First-principles data

compound & symmetry & method & remark & E_form [eV atom⁻¹] & measured \\
\hline
orthorhombic zinc germanium nitride & Pna2₁ & PW91 & - & -0.2 & - \\
hexagonal Nb₅N₆ & P6₃/mcm & DFT-PBEsol & doubtful: it includes the strain energy of another functional's geometry & -1.4 & - \\
tetragonal V₃PdZn₈ & P4/mmm & MACE-MPA-0 (machine-learned potential) & not the ground state & -0.1 & - \\
trigonal MgCd₂Zn₅Se₈ & P3m1 & DFT-PBE & - & -0.7 & - \\
orthorhombic ZrSiO₄ (zirconium orthosilicate) & Pmn2₁ & DFT-PBE & doubtful: it includes the strain energy of another functional's geometry & -2.8 & ZrSiO4 (I41/amd): formation enthalpy = -2024 kJ/mol, or -3.496 eV/atom (298 K, NIST-JANAF thermochemical tables) \\
AgLiNb2O6 & R3 & optB88-vdW & - & -2.4 & - \\
orthorhombic ScMnNi₂P₂ & Pmn2₁ & SevenNet-0 (machine-learned potential) & - & -0.9 & - \\
trigonal Ag₂CdSn & P3m1 & MACE-MPA-0 (machine-learned potential) & - & 0.0 & - \\
SrNiPt & Imma & DFT-PBE & - & -0.4 & - \\
tetragonal Ag₂GaInTe₄ & I4̄ & PET-OMat-S (machine-learned potential) & - & -0.3 & - \\
rhombohedral TlLaAsCl & R3m & PET-OMAD-S (machine-learned potential) & - & -1.2 & - \\
anatase titania & I4₁/amd & WC & - & -3.1 & formation enthalpy = -940 kJ/mol (anatase, 298 K) \\
monoclinic GaAl₂N₂As & P2₁ & DFT-PBE & - & -0.7 & - \\
monoclinic Ta₅NbN₃ & Cm & DFT-r2SCAN & - & -1.0 & - \\
hexagonal AuCNS & P6₃mc & DFT (LDA) & - & 0.4 & - \\
SiO2 & P6222 & DFT-PBE & doubtful: it includes the strain energy of another functional's geometry & -2.8 & SiO2 (alpha, P3121): formation enthalpy = -910.94 kJ/mol (298 K) \\